DFT results

compound & symmetry & case & measured & functional & remark & result \\
\hline
Cu2O & Pn-3m & (111) surface, 9.8 Å film & ionisation energy 5.62 eV (cuprite, simple cubic, (111) face, 300 K, photoemission with 6 eV laser light) & PBE+U+D3(BJ) & - & ionisation energy 4.72 eV \\
Nb$_{2}$W$_{2}$S$_{5}$Te$_{3}$ & Cm, monoclinic & - & - & PBE+D3(BJ) & doubtful & density of states within about 0.4 eV of the Fermi energy 0.469 states/eV per atom \\
Ge2Si3 & Cm & neutral Ge vacancy (next to 1 Ge and 3 Si), 30-atom cell, Si-rich & - & PBE & doubtful: it includes the strain energy of another functional's geometry & formation energy 2.01 eV \\
HfO2 & C2/m & - & HfO2 (P21/c): volume 11.53 Å³/atom (diffraction) & MACE-MPA-0 (machine-learned potential) & - & cell volume per atom 14.8 Å³/atom \\
La$_{2}$Au$_{2}$SnAs(11-20) surface & P-6m2, hexagonal & 9.4 Å film & - & PBE & doubtful & density of states within about 0.2 eV of the Fermi energy 0.344 states/eV per atom \\
LaCu$_{2}$Si$_{2}$ & I4/mmm, tetragonal & - & - & SCAN & - & density of states within about 0.4 eV of the Fermi energy 0.259 states/eV per atom \\
Sn$_{3}$Si$_{2}$Ge$_{5}$ & R3m, rhombohedral & - & - & PBE & doubtful: it includes the strain energy of another functional's geometry & E$_{form}$ 0.10 eV per atom \\
Sn2GeSSe5 & Cm & - & - & PET-OMat-S+D3(BJ) (machine-learned potential) & without LO-TO splitting & highest optical phonon frequency at Γ 293 cm^-1 \\
Na$_{2}$Be$_{3}$S$_{4}$ & P-6m2, hexagonal & $\mathrm{O_{i}}^{0}$ defect, 27-atom cell, from the pure elements & - & MACE-MPA-0 (machine-learned potential) & - & formation energy -2.64 eV \\
SnGe$_{2}$ & Cm, monoclinic & - & - & PBEsol & - & cell volume per atom 26.7 Å³/atom \\
HfZrS4 & C2/m & sheet, 2 layers & - & PBE+D3(BJ) & - & avg. NN distance r$_{NN}$ 2.544 Å; separation of the outermost nuclei along the surface normal 8.697 Å; average layer-to-layer distance 5.766 Å \\
Ga4Sb3Bi & P-4m2 & Zn substituting for Ga (next to 2 Bi and 2 Sb), 1 in 16 & - & PBE & - & length of lattice vector a 4.457 Å; unit cell dimension c 12.40 Å; average of the 4 shortest interatomic distances from the doping site 2.701 Å; lattice volume change on a per-atom basis -0.388 % \\
GeSi$_{4}$C & P3m1, trigonal & $\mathrm{V_{C}}^{0}$ defect, 24-atom cell & - & PBE & - & density of states within about 0.4 eV of the Fermi energy 0.154 states/eV per atom \\
InGaAlAs3 & P3m1 & - & - & PBEsol & - & bulk modulus B 66 GPa \\
zinc-blende SiGe & F-43m & (110) surface, 15.9 Å film, hydrogen-capped & - & r2SCAN & - & CBM depth below vacuum 3.46 eV \\
WS$_{2}$ & P6$_{3}$/mmc, hexagonal & - & band gap 1.35 eV (2H, bulk) & HSE06@PBE & - & calculated band gap 1.33 eV \\
TiCoSi & Pnma & - & - & SevenNet-l3i5 (machine-learned potential) & - & E$_{form}$ -0.88 eV per atom \\
InAlN2 & Pmc21 & (010) surface, 5.8 Å film & - & PBEsol & - & CBM depth below vacuum 4.06 eV \\
WMoSb2 & P-6m2 & (11-20) surface, 7.1 Å film & - & AM05 & - & density of states within about 0.2 eV of the Fermi energy 0.712 states/eV per atom \\
Bi$_{3}$Se$_{4}$ & R-3m, rhombohedral & $\mathrm{Sb_{Bi}}$ defect (site 1 of 2), 1 in 12 & - & PBE+D3(BJ) & doubtful & density of states within about 0.4 eV of the Fermi energy 0.338 states/eV per atom \\
GaScO$_{3}$(100) surface & C2/m, monoclinic & 19.0 Å film & - & PBE & - & avg. NN distance r$_{NN}$ 1.905 Å; extent of the slab's atomic coordinates along the surface normal 16.83 Å; separation of the closest pair of atoms 1.843 Å \\
InGa$_{4}$As$_{4}$Sb(11-20) surface & R3m, rhombohedral & 8.3 Å film & - & PBE+D3(BJ) & - & CBM depth below vacuum 3.78 eV \\
ScAgP2S6 & P-31c & sheet, 2 layers & - & PBE+D3(BJ) & doubtful & harmonic average of the effective mass of holes over crystal directions 0.872 m₀ \\
WNbS$_{3}$Te & P3m1, trigonal & $\mathrm{V_{W}}^{0}$ defect, 24-atom cell, from the pure elements & - & PBE+D3(BJ) & - & formation energy 6.03 eV \\
NaLiNb$_{2}$O$_{6}$ & R3, rhombohedral & $\mathrm{V_{Li}}^{0}$ defect, 40-atom cell & - & PBEsol & - & average outward displacement of the defect's nearest neighbors 0.115 Å; maximum host-atom displacement 0.153 Å \\
MoCrAl & I4mm & Si substituting for Al, 20% Si & - & rev-vdW-DF2 & - & density of states within about 0.4 eV of the Fermi energy 0.749 states/eV per atom \\
2H-MoTe$_{2}$ & - & 2D slab, 1 layer & - & LDA & - & cleavage energy E$_{cl}$ 0.26 J m⁻² \\
BiSbSeTe$_{2}$ & R3m, rhombohedral & 2D slab, 1 layer & - & rev-vdW-DF2 & - & avg. NN distance r$_{NN}$ 3.027 Å; separation of the outermost nuclei along the surface normal 7.212 Å; length of lattice vector a 4.249 Å \\
GaAlN$_{2}$ & P3m1, trigonal & - & - & SCAN & doubtful: it includes the strain energy of another functional's geometry & E$_{form}$ -1.16 eV per atom \\
In$_{2}$SeS & R3m, rhombohedral & 2D slab, 1 layer & - & rVV10 & doubtful & CBM depth below vacuum 5.00 eV \\
BiSbTe$_{3}$ & R3m, rhombohedral & 2D slab, 1 layer & - & HSE06@PBE & - & calculated band gap 1.22 eV \\
Li2AuNiO4 & I-4m2 & (100) surface, 8.6 Å film & - & PW91 & - & surface energy σ 0.31 J m⁻² \\